{"formula": "DyFePd4", "sg": "P-6m2", "case": "on the lattice of DyFeNi4", "xc": "GGA-PBEsol", "spin polarisation in the vicinity of the Fermi level [%]": -57.68, "largest local spin magnetic moment μ_spin [Bohr magnetons]": 4.673}
{"formula": "TiSnSe4", "sg": "P3m1", "xc": "r2SCAN+rVV10", "isotropic shear modulus μ (Hill approximation) [GPa]": 19.66, "aggregate Young's modulus Y (VRH) [GPa]": 49.60, "elastic modulus C11 [GPa]": 117.8, "elastic modulus C12 [GPa]": 29.84, "elastic modulus C13 [GPa]": 11.21}
{"formula": "In3GaTe2Se2", "sg": "P3m1", "case": "+0.5% biaxial strain in the (0001) plane", "xc": "HSE06", "theoretical energy gap [eV]": 0.78}
{"formula": "MnFePd3Pt3", "sg": "P2/m", "xc": "MACE-MPA-0 (machine-learned potential)", "cell volume per atom [Å³/atom]": 15.1}
{"formula": "GaAlAsP", "sg": "Cm", "case": "+1.5% uniaxial strain along [100]", "xc": "r²SCAN", "cell parameter a [Å]": 6.923, "b-axis length [Å]": 11.76, "c [Å]": 6.828, "volumetric mass density [g/cm^3]": 3.866, "average nearest-neighbor distance ⟨dNN⟩ [Å]": 2.395, "d_min(Ga–first shell) [Å]": 2.376}
{"formula": "2H-ZnS", "xc": "LDA", "isotropic shear modulus μ (Hill approximation) [GPa]": 36.72, "aggregate Young's modulus Y (VRH) [GPa]": 96.51, "elastic modulus C11 [GPa]": 137.9, "elastic modulus C12 [GPa]": 65.91, "elastic modulus C13 [GPa]": 51.68, "measured": "shear modulus 33.3 GPa (single crystal), Young's modulus 87.3 GPa (single crystal), C11 124 GPa (wurtzite (2H), single crystal, 298 K), C12 66.3 GPa, C13 50.9 GPa"}
{"formula": "Ta4FeTe4Se4", "sg": "F-43m", "xc": "GGA-PBE", "remark": "not the ground state", "total magnetic moment per atom [μB/atom]": 0.31}
{"formula": "Lu2SiO5", "sg": "P21/c", "case": "-1.5% biaxial strain in the (001) plane", "xc": "GGA-PBE", "maximum distance from Si to its first-shell neighbors [Å]": 1.676, "out-of-plane strain ε⊥ for the (001) orientation [%]": 1.531}
{"formula": "SnSiO4", "sg": "C2", "case": "+1.5% uniaxial strain along [010]", "xc": "GGA-PBE", "electron band mass [mₑ]": 0.64}
{"formula": "NaCo3C", "sg": "Amm2", "xc": "GGA-PBE", "total magnetic moment per atom [μB/atom]": 0.00}
{"formula": "cubic NaTaO3", "sg": "Pm-3m", "case": "-3% uniaxial strain along [001]", "xc": "SevenNet-0+D3(BJ) (machine-learned potential)", "E_strain [meV/atom]": 16.00, "axial stress under uniaxial loading (tensile positive) [GPa]": -14.36}
{"formula": "NaLiMo2O4", "sg": "C2/m", "case": "+1.6% biaxial strain in the (100) plane, other dimensions held", "xc": "GGA-PBEsol", "E_strain [meV/atom]": 6.778, "mean in-plane stress σ∥ (positive = tensile) [GPa]": 7.191}
{"formula": "L10 FeNi", "sg": "P4/mmm", "xc": "GGA-PBE", "electronic DOS in a window of about ±0.2 eV centered on the Fermi energy [states/eV per atom]": 0.636, "⟨vF⟩ [10⁵ m/s]": 4.658, "spin polarisation in the vicinity of the Fermi level [%]": -45.50, "largest local spin magnetic moment μ_spin [Bohr magnetons]": 2.631, "ħω_p (directional average) [eV]": 6.333, "ab-plane unscreened plasma frequency [eV]": 6.417, "measured": "Fe0.5Ni0.5 (alloy, Fm-3m): ordered moment 2.6 μB (for Fe, neutron diffraction and magnetometry)"}
{"formula": "Al", "sg": "Ia-3d", "xc": "PBE+D3(BJ)", "theoretical energy gap [eV]": 0.00, "measured": "Al (phase not stated): band gap 0 eV (a metal, no gap)"}
{"formula": "BaScGeH", "sg": "P-6m2", "xc": "GGA-PBE", "lowest zone-center optical phonon frequency (negative if imaginary) [cm⁻¹]": -77.37}
{"formula": "cubic PbHfO3", "case": "started as Pm-3m", "xc": "GGA-PBE", "enthalpy of formation [eV/atom]": -2.47}
{"formula": "HfTiO4", "sg": "R-3m", "xc": "r²SCAN", "theoretical smallest direct gap [eV]": 2.119}
{"formula": "AlGa3O6", "sg": "Cm", "case": "-1% biaxial strain in the (010) plane", "xc": "GGA-PBE", "theoretical smallest direct gap [eV]": 2.751, "measured": "Al0.5Ga1.5O3 (alloy, monoclinic beta, C2/m): band gap 5.15 eV (film, XPS energy loss onset)"}
{"formula": "GeSi2N4", "sg": "R3m", "case": "+2.4% uniaxial strain along [1-100], other dimensions held", "xc": "GFN1-xTB (tight binding)", "E_strain [meV/atom]": 7.309, "axial stress under uniaxial loading (tensile positive) [GPa]": 10.00}
{"formula": "SrO", "sg": "P4/nmm", "xc": "PBE+D3(BJ)", "remark": "doubtful", "directionally averaged hole effective mass (harmonic mean) [mₑ]": 1.466}
{"formula": "CsCl-type NiAl", "case": "at 8 GPa", "xc": "r²SCAN", "electronic DOS in a window of about ±0.2 eV centered on the Fermi energy [states/eV per atom]": 0.381, "⟨vF⟩ [10⁵ m/s]": 7.800, "melting temperature [K]": 2429, "measured": "NiAl (Pm-3m) at ambient pressure: melting point 1911 K"}
{"formula": "GaAl3As4", "sg": "Pmm2", "xc": "GGA-PBEsol", "isotropic shear modulus μ (Hill approximation) [GPa]": 39.91, "aggregate Young's modulus Y (VRH) [GPa]": 101.1, "VRH Poisson's ratio": 0.266, "empirical Vickers hardness estimate [GPa]": 6.027, "polycrystalline longitudinal elastic wave velocity vl [km/s]": 5.551}
{"formula": "rhombohedral LaAlO3", "sg": "R-3c", "case": "at 9 GPa", "xc": "LDA", "enthalpy with the Pm-3m phase taken as zero [meV/atom]": -1.37}
{"formula": "2H-SnS2", "xc": "PBE+D3(BJ)", "cell volume per atom [Å³/atom]": 22.4}
{"formula": "B2 ScAg", "sg": "Pm-3m", "xc": "GGA-PBEsol", "remark": "without LO-TO splitting", "maximum zone-center phonon frequency (no LO-TO splitting) [cm⁻¹]": 168}
{"formula": "La3Pb", "sg": "Pm-3m", "xc": "MACE-MPA-0 (machine-learned potential)", "bulk modulus K [GPa]": 38}
{"formula": "VNbO4", "sg": "Cmmm", "case": "-0.5% biaxial strain in the (100) plane", "xc": "GGA-PBE", "cell parameter a [Å]": 6.635, "b-axis length [Å]": 6.698, "c [Å]": 2.986, "volumetric mass density [g/cm^3]": 5.201, "average nearest-neighbor distance ⟨dNN⟩ [Å]": 1.996, "d_min(Nb–first shell) [Å]": 2.007}
{"formula": "W2S3Se", "sg": "P-6m2", "case": "P-6m2 order with 15% unlike pairs", "xc": "r²SCAN", "remark": "doubtful: it includes the strain energy of another functional's geometry", "enthalpy of formation [eV/atom]": -0.81}
{"formula": "Sc2GaB3N6", "sg": "Cm", "xc": "GGA-PBEsol", "mean B-site bond distance (CN = 6) [Å]": 2.063}
{"formula": "CaOsS3", "sg": "Pm-3m", "xc": "BLYP", "total magnetic moment per atom [μB/atom]": 0.42}
{"formula": "Sn4Se5S3", "sg": "Cm", "case": "+3% uniaxial strain along [001]", "xc": "HSE06@PBE", "theoretical energy gap [eV]": 1.29}
{"formula": "hcp Y", "sg": "P63/mmc", "xc": "WC", "electronic DOS in a window of about ±0.2 eV centered on the Fermi energy [states/eV per atom]": 1.993, "⟨vF⟩ [10⁵ m/s]": 2.559}